Computed values

We ran PET-MAD-S 1.6 (machine-learned potential) on InZn2Nb in #123 and found that its bulk modulus B0 is 109 GPa.
When HfAg2Rb2S4 in #21 is calculated with evGW0@PBEsol, the calculated minimum direct energy gap is 3.619 eV.
We ran r²SCAN on Al5P3As2 in C2 and found that its unit-cell edge length a is 12.41 Å, its cell length b is 5.553 Å, its c is 8.777 Å, its D_calc is 2.932 g/cm³, its average distance from each atom to its closest neighbor is 2.388 Å and its interaxial angle β in the conventional cell is 135.0 degrees.
We ran HSE06 on TlSe-type In0.5Ga0.5Se in #140 (initial structure: P4/ncc) (remark: doubtful: it includes the strain energy of another functional's geometry) and found that its relative total energy (I4/mcm phase taken as zero) is -34.01 meV per atom.
We ran SevenNet-0 (machine-learned potential) on vanadium monosulfide in #216 and found that its V/N is 19 Å³ per atom. As measured, VS (P63/mmc) has a volume of 14.21 Å³/atom (diffraction).
When K2GeClBr5 in #107 is calculated with r²SCAN (remark: doubtful), the harmonic mean of the directional hole effective masses is 1.097 m_e.
When TiNbRh6In4 in Pmmm is calculated with HISS, the calculated bandgap is 0.0 eV.
When Hg2SiSe4 in #121 is calculated with DD-RSH-CAM, the calculated minimum direct energy gap is 1.818 eV.